Simulation summary

| crystal | space group | case | theory | remark | result | observed |
|---|---|---|---|---|---|---|
| NbP2 (niobium diphosphide) | C2/m, #12 | (001) plane strained biaxially by -1% | PET-OMat-S (machine-learned potential) | without LO-TO splitting | maximum zone-center phonon frequency (no LO-TO splitting) 394 cm^-1 | - |
| MgHg2CdTe4 | I-4, #82 | - | MACE-MPA-0 (machine-learned potential) | without LO-TO splitting | maximum zone-center phonon frequency (no LO-TO splitting) 221 cm^-1 | - |
| HgCdSeTe | R3m, #160 | (0001) plane strained biaxially by +2% | HSE12 | - | computed electronic band gap 0.48 eV | - |
| rock-salt ZrC | Fm-3m | - | MS2 | - | average volume per atom 12.9 A^3/atom | volume = 12.98 Å³/atom (298 K, diffraction) |
| YZrInGa | P4mm | - | SevenNet-l3i5 (machine-learned potential) | - | Hill shear modulus 24.20 GPa; isotropic Young's modulus in the Voigt–Reuss–Hill (VRH) scheme 66.13 GPa; stiffness matrix element C11 104.7 GPa; stiffness matrix element C12 61.40 GPa; stiffness matrix element C13 76.00 GPa; stiffness matrix element C33 109.9 GPa | - |
| body-centered cubic vanadium | - | under uniaxial strain of +1.5% in the [111] direction, other dimensions fixed | DFT-r2SCAN | - | near-Fermi-level density of states (DOS, window half-width ≈ 0.2 eV) 1.722 states/eV per atom; Fermi velocity averaged over the Fermi surface 4.032 10⁵ m/s; intraband plasma frequency ω_p (isotropic average) 8.081 eV; intraband plasma energy for polarisation parallel to the basal plane 8.054 eV; Drude plasma energy ħω_p along the c axis 8.133 eV; directionally averaged resistivity–mean free path product 3.564 10⁻¹⁶ Ω m² | unstrained V (Im-3m): plasma energy = 5.16 eV (Drude fit by eye to infrared optical constants), plasma energy = 4.9 eV (295 K, Drude fit) |
| Cu2ScYO4 | P-3m1, #164 | - | MACE-MPA-0+D3(BJ) (machine-learned potential) | - | stiffness matrix element C44 11.55 GPa; Poisson's ratio from the Hill-averaged bulk and shear moduli 0.381; polycrystalline longitudinal sound velocity 5.935 km s⁻¹; aggregate shear-wave velocity V_S 2.606 km s⁻¹; Debye temperature derived from elastic moduli 362.3 K | - |
| Al4P2AsSb | P-42m, #111 | - | DFT (LDA) | - | ΔE_f -0.41 eV atom⁻¹ | - |
| Ba2TaSnO6 | P4/mmm | - | DFT-r2SCAN | without LO-TO splitting | maximum zone-center phonon frequency (no LO-TO splitting) 635 cm^-1 | - |
| stannite-type HgCu2GeS4 | - | - | DFT-r2SCAN | without LO-TO splitting | maximum zone-center phonon frequency (no LO-TO splitting) 373 cm^-1 | - |
| Ba3SrS4 | Cmmm, #65 | - | MACE-MPA-0 (machine-learned potential) | - | average volume per atom 32.4 A^3/atom | - |
| Ga2LiNaS4 | I-4, #82 | - | DFT-HSE06 | - | computed lowest direct bandgap 4.064 eV | - |